Zr2VN2 (C2/m), (100) surface, 9.0 Å film | HSE06 hybrid DFT (remark: doubtful) | net spin moment 0.3 μB/atom
LiGdO2 (0 0 1) surface (Pnma), thickness t = 7.9 Å | HSE06 hybrid DFT | net spin moment 1.8 μB/atom
Ni2PtF8, (001) slab, ~8 Å thick, indexed on the ordered crystal's axes, outermost F replaced by Br | DFT (PBEsol) | net spin moment 0.4 μB/atom
MnRhP (Pnma) | HSE06 hybrid DFT | net spin moment 1.1 μB/atom; vs lab value: MnRhP (P-62m): saturation moment per atom 1 μB (4.2 K, magnetization)